DFT results

InRuCa₂ (#12) | r²SCAN | theoretical density 4.70 g/cc | ΔE vs. competing phases 79 meV per atom | cohesion energy 3.49 eV/atom | electronic density of states at the Fermi level N(EF) 0.59 per eV per atom
V₂BeO₆(101) (#3) | r²SCAN | surface energy σ 0.7 J/m2
rocksalt germanium selenide | PBEsol | computed energy gap 0.0 eV [experimental value: GeSe (orthorhombic, Pnma): band gap 1.1 eV (indirect)]
W₃Al₂N₆(112̄0) (#182) | r²SCAN | surface energy σ 2.9 J/m2
VO2(M1) (P21/c), no spin | r²SCAN+U | E_f -2.4 eV/atom [experimental value: VO2 (P21/c): formation enthalpy -713.8 kJ/mol (298 K, Kubaschewski thermochemical tables)]
magnesium fluoride (MgF₂) (#189) | r²SCAN | net spin moment 0.0 Bohr magnetons per atom
Cr₂PdRb₂Se₄ (#69) | r²SCAN+rVV10 | net spin moment 0.0 Bohr magnetons per atom
GaMn₃Y₂ (#166) | r²SCAN | E_f -0.3 eV/atom
TlLiBr₄ (#82) | r²SCAN+rVV10 | net spin moment 0.0 Bohr magnetons per atom
AlTi₃P₄ (#156) | r²SCAN+rVV10 | volume per atom 16 Å³/atom
Os₃TiZr₃Si₂ (#189) | r²SCAN | computed energy gap 0.0 eV
PtMn₅As₂ (#99) | r²SCAN+rVV10 | computed energy gap 0.0 eV
MnWB₄ (#166) | r²SCAN | bulk modulus 237 GPa
NiV6Te6 (P-62m) | r²SCAN+rVV10 | net spin moment 0.0 Bohr magnetons per atom
Co₃Mn₂CrB₃(211) (#51) | r²SCAN | surface energy σ 3.0 J/m2
IrCo₆ (#139) | r²SCAN | net spin moment 1.8 Bohr magnetons per atom